r²SCAN+D3(BJ)-ATM run on Ba3CaRu2O9 (space group #194), neutral interstitial Ca, 30-atom cell (remark: not the ground state; doubtful: a missing or small moment may come from starting with too little spin, or none) finished: net μ_spin per cell = 6 Bohr magnetons, largest single-site spin moment (m_max) = 1.216 Bohr magnetons
GGA-PBEsol run on Sc3ZrSb2 (space group #115), neutral Sc on the Zr site, 24-atom cell finished: D(E) averaged from about 0.4 eV below to about 0.4 eV above E_F = 0.846 states/eV per atom
DFT-LDA run on Ni4ZnAl (space group #12), (100) surface plane, 15.3 Å film finished: computed VBM–CBM gap = 0.00 eV
HSE06 hybrid DFT run on VP2O7 (space group #1), neutral O vacancy (site 2 of 4), 40-atom cell finished: computed largest energy gap near the Fermi level = 3.781 eV, computed E_gap (HOMO-LUMO) = 3.781 eV, net μ_spin per cell = 4 Bohr magnetons, largest single-site spin moment (m_max) = 0.785 Bohr magnetons
HSE06 hybrid DFT run on Ag2HgI4 (space group I-4), neutral Ag vacancy (site 2 of 2), 35-atom cell (remark: doubtful: the run may have ended in a false, metastable or unconverged electronic or spin state) finished: computed largest energy gap near the Fermi level = 2.226 eV [experiment: Ag2HgI4 (I-4): band gap = 2.45 eV (nanostructure, diffuse reflectance)]
SG4 run on UMoC2 (space group #62), (001) surface plane, 16.5 Å film finished: work function Φ = 4.65 eV
r2SCAN meta-GGA run on Zr2RhCo (space group #63) finished: E_form = -0.52 eV per atom
GGA-PBEsol run on BaTl2Cr2O8 (space group #166), neutral Tl on the Cr site, 26-atom cell, from the pure elements (remark: doubtful: the cell isn't fully relaxed) finished: energy of formation = 10.83 eV
DFT-LDA run on ZnMn2SnO6 (space group #146) finished: largest single-site spin moment (m_max) = 4.412 Bohr magnetons
BEEF-vdW run on MnFe2PdNi2 (space group #123), (110) surface plane, 7.4 Å film (remark: doubtful: it includes the strain energy of another functional's geometry) finished: surface energy γ = 1.82 J m-2
GGA-PBEsol run on Heusler HfCo2Sn, Co-site Ni, 1 in 16 finished: substitution energy = -0.04 eV
GGA-PBEsol run on Co12CuPd3 (space group #187) finished: atomic volume = 11.3 A^3/atom
r2SCAN meta-GGA run on Fr2CuF6 (space group Fm-3m), Ag substituting for Cu, 1 in 4 (remark: doubtful) finished: net μ_spin per cell = 4 Bohr magnetons
SevenNet-l3i5+D3(BJ) (machine-learned potential) run on samarium niobate (space group #15) finished: atomic volume = 13.1 A^3/atom
rVV10 run on Hf2TiS5Se (space group #8), ultrathin sheet, 1 layer finished: electron affinity = 5.60 eV
HSE06 hybrid DFT run on Cs2TaF2Br4 (space group #12), (110) surface plane, 18.3 Å film finished: computed VBM–CBM gap = 0.00 eV
vdW-DF run on zinc metagermanate (space group #62), Zn-site Cd, 1 in 8 (remark: doubtful: it includes the strain energy of another functional's geometry) finished: substitution energy = 1.05 eV
vdW-DF3-opt1 run on Sc2CF2 (space group #164) finished: incompressibility = 79 GPa
HSE06 hybrid DFT run on YHfNi2Al4 (space group #38), neutral Y vacancy, 32-atom cell, from the pure elements (remark: doubtful: it includes the strain energy of another functional's geometry) finished: energy of formation = 3.62 eV
rVV10 run on HfVS2Se2 (space group #6) finished: D(E) averaged from about 0.2 eV below to about 0.2 eV above E_F = 0.456 states/eV per atom, spin polarisation of the electronic states near the Fermi level = 81.39 %, largest single-site spin moment (m_max) = 1.162 Bohr magnetons
HSE06 hybrid DFT run on Pd6AuSb2 (space group #12), (010) surface plane, 8.3 Å film finished: work function Φ = 4.78 eV
GGA-PBEsol run on InAlSe3, Se-site As (next to 3 Al) in a sheet, 8.33% As (remark: doubtful: the moment doesn't fit the electron count, so bands are partly filled on this k-mesh) finished: net μ_spin per cell = 0.778 Bohr magnetons, largest single-site spin moment (m_max) = 0.114 Bohr magnetons
r2SCAN meta-GGA run on cubic antiperovskite Ca3SnO finished: strong-absorption edge at α = 10 × 10⁴ cm⁻¹ = 0.438 eV, reflectance at 589 nm = 28.18 %, 589 nm refractive index = 2.978, optical extinction coefficient at a wavelength of 589 nm = 0.871, 193 nm refractive index = 1.018, optical extinction coefficient at a wavelength of 193 nm = 1.537
rev-vdW-DF2 run on NbRu3Ge2 (space group #123), (110) surface plane, 4.2 Å film finished: D(E) averaged from about 0.2 eV below to about 0.2 eV above E_F = 1.048 states/eV per atom